Simulation summary

[r²SCAN+rVV10] monoclinic AcPd2Bi2 (P21/m, #11): shear modulus of elasticity = 23 GPa, Young's modulus of elasticity = 63 GPa
[PBEsol+DMFT at 600 K, paramagnetic, with an assumed rate for phonons] monoclinic Ca2HoBiMn4O12 (Pm, #6): DMFT resistivity at 600 K = 550 μΩ·cm, DMFT Seebeck coefficient at 600 K = -16 uV/K
[HSE06 hybrid DFT] TaNb2O6 (P21/c): static k value = 23.7
[r2SCAN meta-GGA] orthorhombic Hf3ZnO (Cmcm, #63): atomic volume = 16.2 Å³ per atom
[r2SCAN meta-GGA] orthorhombic DyNiGa4 (Cmcm, #63): ρ = 8.29 g/cm3, energy above the convex hull of competing phases = -1 meV per atom, DOS at the Fermi level = 0.30 per eV per atom
[r²SCAN+rVV10] cubic Al5S8 (F-43m, #216): atomic volume = 18.4 Å³ per atom
[r²SCAN+rVV10] rhombohedral MgTiF6 (R-3, #148): magnetic moment per atom = 0.00 μ_B/atom
[r2SCAN meta-GGA] stannite-type Ag2ZnSnS4(112) surface: surface formation energy = 0.49 J/m2
[r²SCAN+rVV10] trigonal Hg4SeS3 (P3221, #154): formation enthalpy = -0.24 eV per atom
[HISS] wurtzite-stannite Cu2MgSiS4: theoretical HISS band gap = 3.68 eV, theoretical excess of the smallest direct bandgap over the fundamental bandgap at the HISS level = 0.00 eV [lab value: band gap 3.2 eV (powder, UV/Vis/NIR diffuse reflectance)]
[r²SCAN+rVV10] tetragonal Cu2BeSnTe4 (I-42m, #121): atomic volume = 26.6 Å³ per atom
[HSE06 hybrid DFT] Sr2Zn3As2O2 (I4/mmm): hole Fermi surface complexity factor (HSE06) = 1.9, HSE06 hole effective mass along the lightest direction = 0.35 m_e, maximum effective mass of holes over all directions with the HSE06 hybrid functional = 10.14 m_e, smallest HSE06 direct gap between the top two valence bands near the band edge = 0.17 eV, assured valence-band Fermi surface complexity factor Nv*K* from HSE06 = 1.9, assured DOS mass md* for holes from HSE06 = 0.78 m_e
[HSE06 with spin-orbit coupling, on the junction's k-mesh] ilmenite NaSbO3 (R-3): theoretical Eg of the junction material (with SOC) = 4.69 eV
[r2SCAN meta-GGA] Al2Se3 (Cc): lattice contribution to the thermal conductivity along a at 300 K (Boltzmann transport, r2SCAN functional) = 4.97 W/mK, component of the lattice thermal conductivity tensor along b at 300 K (DFT-r2SCAN, BTE) = 4.18 W/mK, lattice thermal conductivity along [001] at 300 K obtained by solving the BTE with r2SCAN force constants = 6.97 W/mK, MFP below which phonons contribute 50% of κ_lat at 300 K (r²SCAN, BTE) = 84.8 nm, average lattice thermal conductivity κL at 300 K without isotope scattering (Boltzmann transport equation, r2SCAN) = 5.33 W/mK, four-phonon (4ph) share of scattering among the phonons responsible for heat transport at 300 K from the Peierls–Boltzmann equation in r2SCAN = 12.0 %
[r2SCAN meta-GGA] tetragonal CaNiSn3 (I4mm, #107): magnetic moment per atom = 0.00 μ_B/atom
[Boltzmann equation in r²SCAN] 4H-SiC (P63mc, #186): Wigner coherence term as a fraction of the total lattice thermal conductivity at 300 K (r2SCAN, Boltzmann transport) = 0.08 %, lattice thermal conductivity anisotropy ratio κ_max/κ_min at 300 K (BTE, r2SCAN) = 1.26, minimum principal component of κph(300 K) from the BTE at the r²SCAN level = 341.73 W/mK, average phonon linewidth-to-frequency ratio at 300 K from the Boltzmann transport equation with r2SCAN = 0.13 %, isotropic average of the lattice thermal conductivity at 300 K at the r2SCAN level = 400.3 W/mK [lab value: thermal conductivity 4.9 W/(cm K) (4H, 298 K, high purity)]
[r2SCAN meta-GGA] orthorhombic La4SiO2 (Cmcm, #63): ρ = 6.44 g/cm3, energy above the convex hull of competing phases = 58 meV per atom, atomization energy per atom = 5.68 eV per atom, DOS at the Fermi level = 0.38 per eV per atom
[r2SCAN meta-GGA] Tl2GeS3 (P-1), (111) surface: surface formation energy = 0.16 J/m2
[AMSET without the carriers' screening of phonons (r²SCAN's bands fitted to HSE06's, with spin-orbit coupling)] tetradymite-type Sb2Te2S (R-3m), temperature: 600, bands: hse06, carriers: electrons, doping: 19: relative contribution of polar optical phonons to electron scattering in the pure crystal at 600 K = 94 %, inverse electron lifetime due to polar phonons in the impurity-free crystal at 600 K = 61.8 per ps, n-type Seebeck coefficient S (10¹⁹ cm⁻³, 600 K, AMSET) = -145 uV/K
[r²SCAN+U] monoclinic ZnNiSi2O6 (C2/c, #15): formation enthalpy = -2.46 eV per atom
[r2SCAN meta-GGA] rhombohedral HoBiO3(10-10) surface (R3c, #161): surface formation energy = 0.98 J/m2
[Boltzmann equation in r²SCAN] monoclinic TmNbO4 (C2/c, #15): Wigner coherence term as a fraction of the total lattice thermal conductivity at 300 K (r2SCAN, Boltzmann transport) = 7.85 %, lattice thermal conductivity anisotropy ratio κ_max/κ_min at 300 K (BTE, r2SCAN) = 1.37, minimum principal component of κph(300 K) from the BTE at the r²SCAN level = 4.25 W/mK, average phonon linewidth-to-frequency ratio at 300 K from the Boltzmann transport equation with r2SCAN = 2.45 %, isotropic average of the lattice thermal conductivity at 300 K at the r2SCAN level = 5.2 W/mK
[r2SCAN meta-GGA] orthorhombic Li8As2Te (Immm, #71): shear modulus of elasticity = 31 GPa, Young's modulus of elasticity = 71 GPa
[r2SCAN meta-GGA] orthorhombic Cd2SnO4(111) surface (Pbam, #55): surface formation energy = 1.09 J/m2
[r²SCAN+rVV10] Sr2PBr (R-3m), (0001) surface: surface formation energy = 0.49 J/m2
[r2SCAN meta-GGA] monoclinic Sr2V3O9(20-1) surface (Cc, #9) (remark: may be polar): surface formation energy = 0.73 J/m2
[isotropic Eliashberg theory in r²SCAN] trigonal CaTi2N3 (P-3m1, #164), spin-orbit: if heavy: isotropic Eliashberg Tc = 11.6 K
[r2SCAN meta-GGA] cubic CaHfPt2 (Fm-3m, #225): logarithmic average phonon frequency ω_log = 6.09 meV, clean-limit London penetration depth (r2SCAN) = 36 nm, ξ_clean (r²SCAN) = 516 nm, superconducting gap variation over the Fermi surface (r2SCAN) = 61 %, twice the first moment of the Eliashberg function α²F(ω) in r2SCAN = 44 meV²
[Kwant, on bands from HSE06's form (at 32% exact exchange) with spin-orbit coupling] tetragonal MgZnS2 (P-4m2, #115), donors: 5, acceptors: 5, bias: 0.3, share: 32 (remark: or less): tunnel diode peak current density JP = -6 log₁₀ of A/cm²
[r2SCAN meta-GGA] orthorhombic NdIrGe(101) surface (Pnma, #62): work function = 2.64 eV
[Boltzmann equation in r²SCAN, with Ba's mass set to 4] rhombohedral Ba3Lu4O9 (R3, #146), temperature: 300, mass of: Ba, mass: 4.0: mean phonon Γ/ω at 300 K (r2SCAN BTE, atomic mass of one species altered) = 15.55 %
[derived from AMSET without the carriers' screening of phonons (r²SCAN's bands fitted to HSE06's, with spin-orbit coupling), and from the phonons' Boltzmann equation (r²SCAN)] orthorhombic Y3AlO6 (Cmc21, #36): figure of merit zT at 900 K and optimal electron doping, with κl scaled from its 300 K value = 0.0549